[r2SCAN+SOC] Cd4S3Te (R3m): V/N = 27.6 Å³/atom
[HSE06 hybrid DFT] Mg2N3P (Cmc2_1): calculated electronic band gap = 5.10 eV [lab value: band gap 5.0 eV (powder, diffuse reflectance)]
[r2SCAN meta-GGA] ScTi5Ru2Al4 intermetallic (I4mm): V/N = 15.8 Å³/atom
[DFT (PBEsol)] Ag3AsSe4 (P-43m): bulk modulus B = 58 GPa
[ωB97X] ordered GaTe0.25S0.75 (P3m1), -2.25% (0001) biaxial strain, out-of-plane dimension fixed: calculated Eg^dir = 5.231 eV
[optB88-vdW] niobium titanium platinum selenide NbTiPtSe6 (P3m1) (remark: doubtful: it includes the strain energy of another functional's geometry): formation enthalpy = -0.76 eV/atom
[HSE06 hybrid DFT] hafnium tantalum nickel silicide HfTaNi4Si4 (Cmmm), at a pressure of 20 GPa: DOS within ~0.2 eV of EF = 0.323 states/eV per atom
[PET-MAD-S 1.6 (machine-learned potential)] zirconium palladium silicide Zr6PdSi2 (P-62m): lowest Γ-point phonon frequency excluding acoustic modes (imaginary reported as negative) = 105.3 cm^-1
[DFT (PBEsol)] Co2PdPtNi8 intermetallic (C2/m) (remark: doubtful: it relaxed to a cell whose proportions differ from the given one's by over 8%): bulk modulus B = 230 GPa
[r2SCAN meta-GGA] PSSc2 (P4/mmm): DOS within ~0.4 eV of EF = 0.363 states/eV per atom, Voigt–Reuss–Hill shear modulus = 74.34 GPa, Hill Young's modulus EH = 180.5 GPa, maximum zone-centre vibrational frequency of the computational cell = 337.9 cm^-1, isotropic Poisson ratio (VRH) = 0.214, polycrystalline longitudinal sound velocity = 7.668 km s⁻¹
[DFT (PBEsol)] manganese germanide MnGe4 (Im-3m): second-order elastic constant C11 = 109.4 GPa, second-order elastic constant C12 = 51.02 GPa, second-order elastic constant C44 = 41.67 GPa, isotropic Poisson ratio (VRH) = 0.281, polycrystalline longitudinal sound velocity = 4.394 km s⁻¹, polycrystalline shear wave velocity = 2.425 km s⁻¹
[r2SCAN meta-GGA] iridium rhodium silicide IrRh5Si4 (C2/m): calculated electronic band gap = 0.00 eV